DFT results

## Sr3LaFe4O12 (Im-3m)
r²SCAN results
a-axis lattice constant: 7.684 Å

## C4 Nb4 Ti1 W1 (P-1, no. 2)
r²SCAN results
a-axis lattice constant: 3.129 Å
cell parameter along the b axis: 5.417 Å
length of lattice vector c: 7.599 Å

## Co1 Cu1 Ru1 Ti3 (P4mm, no. 99), scandium incorporated on the titanium sublattice (next to 4 Co, 4 Ru and 6 Ti), 1-in-12 replacement
GGA-PBEsol results
a-axis lattice constant: 3.020 Å
length of lattice vector c: 9.037 Å
⟨d⟩ from the doped site to its 14 NNs: 2.811 Å
change in average atomic volume: 1.120 %

## rock salt KCl (Fm-3m, no. 225)
r²SCAN results
a-axis lattice constant: 6.289 Å
measured: a = 6.283 Å (rock salt)

## thortveitite-type Sc2Si2O7, niobium incorporated on the silicon sublattice, 1-in-8 replacement
HSE results
a-axis lattice constant: 6.491 Å
cell parameter along the b axis: 8.582 Å
length of lattice vector c: 4.774 Å
⟨d⟩ from the doped site to its 4 NNs: 1.902 Å
change in average atomic volume: 2.663 %

## Si1 Sn3 Zr5 (P6_3/mcm, no. 193), gallium incorporated on the silicon sublattice, 1-in-4 replacement
r²SCAN results
a-axis lattice constant: 8.677 Å
length of lattice vector c: 5.887 Å
⟨d⟩ from the doped site to its 8 NNs: 2.773 Å
change in average atomic volume: 0.203 %

## Mn1 Se8 Ti4 (R-3m, no. 166)
r²SCAN results
a-axis lattice constant: 7.199 Å
length of lattice vector c: 19.11 Å

## In2V2O7 (C2/m)
GGA-PBEsol results
a-axis lattice constant: 6.320 Å
cell parameter along the b axis: 9.147 Å
length of lattice vector c: 5.136 Å
β (conventional cell): 99.98 °

## Heusler ErAg2In
GGA-PBEsol results
a-axis lattice constant: 6.893 Å
crystallographic density Dx: 10.10 g/cm³
average nearest-neighbor distance: 2.985 Å
shortest nearest-neighbor distance: 2.985 Å
measured: a = 6.882 Å (diffraction)

## orthorhombic FeSi2, copper incorporated on the iron sublattice (site 2 of 2), 1-in-8 replacement
r²SCAN results
a-axis lattice constant: 9.975 Å
cell parameter along the b axis: 7.732 Å
length of lattice vector c: 7.788 Å
⟨d⟩ from the doped site to its 8 NNs: 2.389 Å
change in average atomic volume: 2.392 %

## Ag5 Pd4 (C2/m, no. 12), copper incorporated on the palladium sublattice (next to 8 Ag and 4 Pd), 1-in-16 replacement
r²SCAN results
a-axis lattice constant: 8.874 Å
cell parameter along the b axis: 4.026 Å
length of lattice vector c: 8.470 Å
⟨d⟩ from the doped site to its 12 NNs: 2.799 Å
change in average atomic volume: -0.523 %

## Zr2TiS3Se3 (Cm)
HSE06+D3 results
a-axis lattice constant: 18.86 Å
cell parameter along the b axis: 3.633 Å
length of lattice vector c: 6.165 Å
crystallographic density Dx: 4.431 g/cm³
average nearest-neighbor distance: 2.517 Å
β (conventional cell): 90.50 °

## Co1 Ir1 Mn6 (P-6m2, no. 187)
r²SCAN results
a-axis lattice constant: 5.040 Å
length of lattice vector c: 3.956 Å

## Ag1 Cr3 O8 (P-1, no. 2)
r²SCAN results
a-axis lattice constant: 5.034 Å
cell parameter along the b axis: 5.034 Å
length of lattice vector c: 6.891 Å

## Bi3 Mg4 Rb1 (P4/mmm, no. 123)
r²SCAN results
a-axis lattice constant: 4.809 Å
length of lattice vector c: 11.38 Å

## 6H-ZnS (P6_3mc, no. 186), molybdenum incorporated on the zinc sublattice (site 1 of 3), 1-in-18 replacement
r²SCAN results
a-axis lattice constant: 3.811 Å
length of lattice vector c: 18.73 Å
⟨d⟩ from the doped site to its 4 NNs: 2.355 Å
change in average atomic volume: 0.486 %

## Cl4 Cs2 O2 U1 (C2/m, no. 12), nitrogen incorporated on the oxygen sublattice, doped with 12.5% nitrogen
GGA-PBEsol results
a-axis lattice constant: 11.87 Å
cell parameter along the b axis: 7.591 Å
length of lattice vector c: 5.820 Å
mean shortest interatomic distance from the doping site: 1.792 Å
change in average atomic volume: -0.126 %

## chalcopyrite CuBS2, zinc incorporated on the copper sublattice, doped with 25% zinc
r²SCAN results
a-axis lattice constant: 5.026 Å
⟨d⟩ from the doped site to its 4 NNs: 2.310 Å
change in average atomic volume: 1.346 %

## ordered Mg0.375Zn0.625O (Fmm2, no. 42), gold incorporated on the magnesium sublattice (site 2 of 2), 1-in-6 replacement
r2SCAN+D3(BJ) results
a-axis lattice constant: 6.964 Å
cell parameter along the b axis: 8.613 Å
length of lattice vector c: 12.09 Å
⟨d⟩ from the doped site to its 5 NNs: 2.227 Å
change in average atomic volume: 2.458 %

## Sr2Pd5P2 (P4/mmm), Ba substituting for Sr (16-fold site), 1 in 8
r²SCAN results
a-axis lattice constant: 4.317 Å
length of lattice vector c: 8.792 Å
⟨d⟩ from the doped site to its 16 NNs: 3.240 Å
change in average atomic volume: 1.455 %

## Hf2 S1 (P6_3/mmc, no. 194), palladium incorporated on the hafnium sublattice, 1-in-16 replacement
r²SCAN results
a-axis lattice constant: 3.371 Å
length of lattice vector c: 11.77 Å
⟨d⟩ from the doped site to its 3 NNs: 2.724 Å
change in average atomic volume: -0.388 %

## P1 Pd1 Sr1 (I4_1md, no. 109)
r²SCAN results
a-axis lattice constant: 4.248 Å
length of lattice vector c: 14.42 Å
crystallographic density Dx: 5.743 g/cm³
average nearest-neighbor distance: 2.674 Å
shortest nearest-neighbor distance: 2.414 Å

## PbCl2-type SnCl2, aluminum incorporated on the tin sublattice, 1-in-8 replacement
rev-vdW-DF2 results
a-axis lattice constant: 7.886 Å
cell parameter along the b axis: 4.171 Å
length of lattice vector c: 9.519 Å
⟨d⟩ from the doped site to its 7 NNs: 2.801 Å
change in average atomic volume: 0.736 %

## hexagonal WO3 (P6/mmm, no. 191), manganese incorporated on the tungsten sublattice, doped with 11.1% manganese
r²SCAN results
a-axis lattice constant: 7.345 Å
length of lattice vector c: 3.798 Å
⟨d⟩ from the doped site to its 6 NNs: 1.850 Å
change in average atomic volume: -1.095 %